alpha-Ni2SiO4: theory against experiment

Mean speed of sound: calculated: r²SCAN+U 4.53 km/s | lab: 4.464 km/s (measured elastic constants)
Static dielectric constant: calculated: r²SCAN+U and HSE06 7.17 | lab: 7.04 (olivine, ceramic, microwave frequency, 95.7% dense, Hakki-Coleman resonator)
Poisson's ratio: calculated: r²SCAN+U 0.29 | lab: 0.29 (olivine, single crystal, 298 K, Hill average of single-crystal constants, Brillouin scattering)
Shear modulus: calculated: r²SCAN+U+rVV10 82 GPa; DFT (r2SCAN) 80 GPa; r²SCAN+U 81 GPa | lab: 80.7 GPa (olivine, single crystal, 298 K, Hill average of single-crystal constants, Brillouin scattering)
Volume: calculated: r²SCAN+U 10.15 Å³/atom; r²SCAN+U+rVV10 10.05 Å³/atom; hybrid DFT (HSE06) 10.14 Å³/atom; DFT (r2SCAN) 10.05 Å³/atom | lab: 10.10 Å³/atom (298 K, diffraction); 10.11 Å³/atom (diffraction)
Density: calculated: DFT (r2SCAN) 4.95 g/cm³; r²SCAN+U 4.89 g/cm³; r²SCAN+U+rVV10 4.94 g/cm³; hybrid DFT (HSE06) 4.9 g/cm³ | lab: 4.933 g/cm³ (olivine, single crystal, 298 K); 4.917 g/cm³ (olivine, X-ray density); 4.921 g/cm³ (olivine, X-ray cell)